Simulation summary

hexagonal gallium selenide in P63/mmc | HSE06 | calculated band gap 0.00 eV [expt.: GaSe (P-6m2): band gap 1.99 eV (band-edge photoluminescence peak)]
rhombohedral TaNb3CP3 in R3m | GGA-PBEsol | calculated band gap 0.00 eV